| Crystal | Symmetry | observed | Method | Result |
|---|---|---|---|---|
| IrPtAl2 | P4/mmm, tetragonal | - | PBEsol | resistivity times mean free path, ρλ (in the basal plane) 7.849 10⁻¹⁶ Ω m²; resistivity times mean free path, ρλ (along c) 27.88 10⁻¹⁶ Ω m² |
| SrAl2Si2 | P-3m1, trigonal | a = 4.19, c = 7.429 Å (trigonal CaAl2Si2-type, powder XRD) | PBEsol | lattice constant a 4.178 Å; lattice constant c 7.327 Å; density 2.965 g/cm³; mean distance to the nearest neighbour 2.644 Å |
| Cs2SnCl3I3 | R3m, rhombohedral | - | PBE | energy of formation -1.47 eV per atom |
| CoTe | P63/mmc | - | PBE | volume 17.4 Å³ per atom |